Mg3BiI3 (I4_132, #214); r2SCAN+rVV10; modulus of rigidity: 15 GPa; Young's modulus: 39 GPa
Hf3Ni4Si4 (Immm), (001) surface, no spin; r2SCAN; surface formation energy: 2.18 J/m²
(031) IrNi2 surface (Immm, #71), slab: large; r2SCAN; H2O adsorption energy (r2SCAN): -0.53 eV; NH3 adsorption energy (r2SCAN): -0.95 eV; r²SCAN relative adsorption energy ΔΔE_ads(H2O − NH3): 0.42 eV
rock-salt ZrN (Fm-3m); the RPA on two polymorphs (on r2SCAN's orbitals); E_RPA − E_RPA(other polymorph): 14 meV per atom
Al4Zn4Mg4Ag3LiO16 (P1, #1); r2SCAN; ρ: 4.59 g/cm3; E_compound − E_competing phases: 77 meV per atom; cohesive energy: 4.84 eV atom⁻¹
YSbO3 (P2_1/c, #14); r2SCAN; ε∞ (r2SCAN): 4.04
NbCl4 (I4/mmm, #139); r2SCAN+rVV10; cell volume per atom: 27.0 A^3/atom; vs observed: NbCl4 (C2/m): volume 24.57 Å³/atom (diffraction)
SbSe2 (C2/m, #12); r2SCAN+rVV10; ρ: 5.69 g/cm3; E_compound − E_competing phases: 44 meV per atom; cohesive energy: 2.93 eV atom⁻¹
Ni3TeO6 (R3); HSE06; cell volume per atom: 10.4 A^3/atom; vs observed: volume 10.37 Å³/atom (292 K, diffraction)
ThCr7Ba8F48 (R-3, #148); HSE06; cell volume per atom: 14.6 A^3/atom
V16Sn4O47Se (P1, #1); r2SCAN; net magnetic moment μ: 0.00 μB/atom
AlMoSi (Fdd2, #43); r2SCAN; E_form: -0.39 eV atom⁻¹
SnMgCa3Te5 (R3m, #160); r2SCAN+rVV10; cell volume per atom: 30.8 A^3/atom
K3SbO3 (P213); HSE06; theoretical Eg^dir: 4.48 eV; theoretical energy gap including spin-orbit interaction: 4.46 eV
(100) Bi2Pb2Ni surface (P4bm, #100), spin polarisation off; r2SCAN; surface formation energy: 0.26 J/m²
(010) Cu2SiSe3 surface (P1, #1); r2SCAN; surface formation energy: 0.33 J/m²